| formula | symmetry | case | method | remark | result | experimental value |
|---|---|---|---|---|---|---|
| AlZrTaC3 | C2/c | - | SevenNet-0 (machine-learned potential) | - | cell volume per atom 12 Å3/atom | - |
| VWO5 | I4mm | - | PW91 | - | cell volume per atom 17 Å3/atom | - |
| La4Zr3O12 | R-3 | +1% biaxial strain in the (0001) plane | SCAN | - | m_e* 1.70 m_0 | - |
| NiPdPtFe | R3m, no. 160 | - | PBEsol | - | cell volume per atom 13 Å3/atom | - |
| MgZn3S4 | Pm | Pm order with 33% unlike pairs | SevenNet-l3i5+D3(BJ) (machine-learned potential) | - | relative energy E_rel (reference: Pmn21 ordering) 1.377 meV atom⁻¹ | - |
| CuBaF₄ | Cmc2₁, no. 36 | - | PBE | - | cell volume per atom 15 Å3/atom | volume 14.46 Å³/atom (diffraction) |
| ordered Si₀.₅Sn₀.₅ | R3m, no. 160 | (0001) biaxial strain, ε = -1% | SCAN | - | computed band gap 0.7 eV | - |
| Pb | Im-3m | - | PBE | - | density of states within about 0.2 eV of the Fermi energy 0.604 states/eV per atom; mean carrier speed at the Fermi energy 12.78 10⁵ m/s; Drude ħω_p (rms average over x, y and z) 9.232 eV; directionally averaged resistivity–mean free path product 7.843 10⁻¹⁶ Ω m² | Pb (Fm-3m): plasma energy 7.36 eV (from a Drude fit to permittivity) |
| eta-MgZn2 | P63/mmc | - | PET-OMAD-S (machine-learned potential) | - | formation energy from the elements -0.1 eV/atom | formation enthalpy -32.7 kJ/mol (MgZn2 type (C14), 298 K) |
| ZrN | P6₃/mmc, no. 194 | +0.5% axial strain in the [0001] direction | r2SCAN | - | cell volume per atom 13 Å3/atom | unstrained ZrN (Fm-3m): volume 11.99 Å³/atom (diffraction) |
| In₂O₃ | C2/m, no. 12 | - | PBE+D3(BJ) | doubtful: it includes the strain energy of another functional's geometry | formation energy from the elements -1.6 eV/atom | In2O3 (Ia-3): formation enthalpy -221.5 kcal/mol (298 K) |
| NbVO4 | Cmmm | - | PBEsol | not the ground state | longest O–neighbour distance in the first coordination sphere 2.007 Å | - |
| LaSi₂NbO₈ | I4̄m2, no. 119 | (100) biaxial strain, ε = +0.8% | HSE06@PBE | - | computed minimum direct energy gap 4.372 eV | - |
| TaLaSr₂As₄ | C2/m, no. 12 | - | MACE-MPA-0 (machine-learned potential) | - | bulk modulus B 59 GPa | - |
| Ge3Si5 | Amm2 | -1% biaxial strain in the (100) plane | PBEsol | - | a-axis lattice constant 3.924 Å; lattice constant b 7.720 Å; lattice constant c 10.90 Å; theoretical density 3.603 g cm⁻³; mean nearest-neighbor separation 2.358 Å; d_min(Ge–first shell) 2.377 Å | - |
| Sr2HfRuO6 | I4/m | - | WC | - | formation energy from the elements -2.9 eV/atom | - |
| BiY₃O₄Se₂ | Amm2, no. 38 | - | PBE | - | m_e* 0.93 m_0 | - |
| vacancy-ordered double perovskite TiCs₂Cl₆ | - | - | r2SCAN | doubtful | orientationally averaged effective hole mass (harmonic average) 2.100 m_0 | - |
| LaCd₄Ba | F4̄3m, no. 216 | -0.75% axial strain in the [001] direction | PET-OMAD-S (machine-learned potential) | - | cell volume per atom 27 Å3/atom | - |
| Li4MnCo3O8 | R-3m | - | LDA | doubtful: it includes the strain energy of another functional's geometry | formation energy from the elements -1.9 eV/atom | - |
| GeSiN₂O | Cc, no. 9 | +1% axial strain in the [010] direction | BLYP | - | strain energy per atom 0.710 meV atom⁻¹; axial stress under uniaxial loading (tensile positive) 1.626 GPa | - |
| In2Ga3As5 | R3m | on the lattice of In2Ga3Sb5 | AM05 | - | computed band gap 0.0 eV | Ga0.6In0.4As (alloy, F-43m): band gap 0.9 eV (polycrystal, direct, n-type, extrapolated to 0 K, optical absorption) |
| MgCaSi | Pnma, no. 62 | (001) biaxial strain, ε = -2.25% | PBEsol | - | strain energy per atom 8.682 meV atom⁻¹; average in-plane stress (tensile positive) -2.785 GPa | - |
| L12 Au₃Pd | - | - | CHGNet 0.3.0 (machine-learned potential) | - | G_H 13.75 GPa; VRH-averaged elastic modulus E 39.99 GPa; second-order elastic constant C11 155.0 GPa; second-order elastic constant C12 141.1 GPa; second-order elastic constant C44 21.66 GPa; isotropic Poisson ratio (VRH) 0.454 | - |